DFT results

Compound  Case  Theory  Result  observed
rock-salt potassium iodide  Te(I), 1 in 16  GGA-PBE  a 7.192 Å; mean distance between the dopant and its 6 nearest neighbours 3.621 Å; relative change in mean atomic volume 0.217 %  -
pyrite-type CdS₂  -  GGA-PBEsol  a 6.290 Å; theoretical density 4.711 g/cm3; mean NN distance 2.282 Å; minimum nearest-neighbour distance 2.081 Å  a = 6.303 Å (powder)